| crystal | space group | system | method | ionization potential (IP) [eV] | observed |
|---|---|---|---|---|---|
| α-germanium(II) selenide | Pnma | two-dimensional structure, 4-layer | DFT (LDA) | 4.97 | GeSe (orthorhombic (GeS-type, Pnma)): ionisation energy = 5.47 eV (photoemission) |